Calculated properties

Q: What does DFT (LDA) give for ordered Mg0.25Cd0.25Hg0.5Se (Pm)?
A: The volume is 27 Å³ per atom.

Q: What does DFT-PBEsol give for SnGe4Se4Te (R3m)?
A: The volume is 24 Å³ per atom.

Measurements on unstrained TaPt2 (Cmcm) find a volume of 15.90 Å³/atom (diffraction).
Task: estimate the optB88-vdW result for TaPt2 (Cmcm) (-0.75% strain applied along the [100] axis).
Answer: volume 16 Å³ per atom

Task: estimate the SCAN result for Ca3Sn2PbTe6 (C2/m).
Answer: volume 33 Å³ per atom